ThCr2Si2-type LuIr2Si2: theory against experiment

### Lattice constant a
| source | value | notes |
|---|---|---|
| DFT-PBEsol | 4.022 Å | calculated |
| expt. | 4.031 Å | powder X-ray diffraction of crushed crystals |

### Lattice constant c
| source | value | notes |
|---|---|---|
| DFT-PBEsol | 9.807 Å | calculated |
| expt. | 9.807 Å | powder X-ray diffraction of crushed crystals |